Calculated properties

CaAg2Ga3 in P6/mmm, on the lattice of CaCu2Ga3; HSE06 hybrid DFT; calculated electronic band gap 0.00 eV
cubic inverse perovskite Ca3GeO, at p = 8 GPa; HSE06 hybrid DFT; calculated electronic band gap 0.37 eV [experiment: Ca3GeO (Imma) at ambient pressure: band gap = 0.8 eV (powder, diffuse reflectance)]
BaRh2AsP in I4mm; HSE06 hybrid DFT; calculated electronic band gap 0.00 eV
orthorhombic Hg5S3Te2 in #44; HSE06 hybrid DFT; calculated electronic band gap 0.00 eV